| formula | symmetry | case | method | remark | result | experimental value |
|---|---|---|---|---|---|---|
| Cr4Co3AgO12 | Im-3 | - | PBE+U | - | lattice parameter along the a axis 7.392 Å | - |
| rhombohedral GeSnSSe | R3m, #160 | under biaxial strain of +2% in the (0001) plane | PBEsol | - | lattice parameter along the a axis 4.056 Å; c lattice constant 19.45 Å; crystal density 5.438 g/cm³; mean nearest-neighbour distance 2.756 Å; shortest Ge–X distance (X in the first shell) 2.735 Å; maximum distance from Ge to its first-shell neighbors 2.842 Å | - |
| antifluorite Mg2Sn | Fm-3m | at 3 GPa | r2SCAN | - | lattice parameter along the a axis 6.623 Å; crystal density 3.825 g/cm³; mean nearest-neighbour distance 2.868 Å; shortest Mg–X distance (X in the first shell) 2.868 Å; maximum distance from Mg to its first-shell neighbors 2.868 Å; (V − V_0)/V_0 -5.542 % | Mg2Sn (cubic, Fm-3m) at ambient pressure: density = 3.6 g/cm³ (298 K); Mg2Sn (fluorite type (C1), Fm-3m) at ambient pressure: a = 6.777 Å |
| trigonal Sn2S3Se | P3m1, #156 | - | PBE+D3(BJ) | - | lattice parameter along the a axis 3.709 Å; c lattice constant 11.78 Å; crystal density 4.884 g/cm³; mean nearest-neighbour distance 2.612 Å | - |
| orthorhombic Sr2Mn2O5 | Pbam, #55 | under biaxial strain of +1.5% in the (010) plane | r2SCAN | not the ground state | lattice parameter along the a axis 5.612 Å; unit-cell parameter b 10.72 Å; c lattice constant 3.863 Å; crystal density 5.218 g/cm³; mean nearest-neighbour distance 2.066 Å; shortest O–X distance (X in the first shell) 1.890 Å | Sr2Mn2O5 (Pbam): a = 5.523, b = 10.761, c = 3.811 Å (diffraction, on the paper's own axes) |
| monoclinic SiGe5N8 | Pm, #6 | under biaxial strain of +1.5% in the (010) plane | r2SCAN | - | lattice parameter along the a axis 8.088 Å; unit-cell parameter b 3.033 Å; c lattice constant 8.104 Å; crystal density 4.849 g/cm³; mean nearest-neighbour distance 1.816 Å; shortest Si–X distance (X in the first shell) 1.754 Å | - |
| Ni3Al | Fm-3m | at 12 GPa | PBEsol | - | lattice parameter along the a axis 5.498 Å; crystal density 8.116 g/cm³; mean nearest-neighbour distance 2.381 Å; shortest Al–X distance (X in the first shell) 2.381 Å; maximum distance from Al to its first-shell neighbors 2.381 Å; (V − V_0)/V_0 -5.183 % | Ni3Al (Pm-3m) at ambient pressure: density = 7.5 g/cm³ |
| hexagonal B3V3N8 | P-6, #174 | -1.5% axial strain in the [1-100] direction | r2SCAN | - | lattice parameter along the a axis 7.335 Å; c lattice constant 2.866 Å; crystal density 3.658 g/cm³; mean nearest-neighbour distance 1.627 Å; shortest V–X distance (X in the first shell) 1.749 Å; maximum distance from V to its first-shell neighbors 1.845 Å | - |
| orthorhombic Ta3CN2 | Amm2, #38 | - | r2SCAN | - | lattice parameter along the a axis 5.859 Å; unit-cell parameter b 9.057 Å; c lattice constant 5.281 Å; crystal density 13.82 g/cm³; mean nearest-neighbour distance 2.089 Å | - |
| orthorhombic PdNiGe2 | Pmn21, #31 | +1% axial strain in the [100] direction | PBEsol | - | lattice parameter along the a axis 3.519 Å; unit-cell parameter b 5.547 Å; c lattice constant 5.972 Å; crystal density 8.844 g/cm³; mean nearest-neighbour distance 2.407 Å; shortest Ge–X distance (X in the first shell) 2.399 Å | - |
| Gd2CoC4 | Ibam | - | PBE+U | - | lattice parameter along the a axis 7.478 Å; unit-cell parameter b 9.856 Å; c lattice constant 5.117 Å | - |
| HgZn2Sn | F-43m | at 4 GPa | PBEsol | - | lattice parameter along the a axis 6.743 Å; crystal density 9.751 g/cm³; mean nearest-neighbour distance 2.920 Å; shortest Zn–X distance (X in the first shell) 2.920 Å; maximum distance from Zn to its first-shell neighbors 2.920 Å; (V − V_0)/V_0 -5.484 % | - |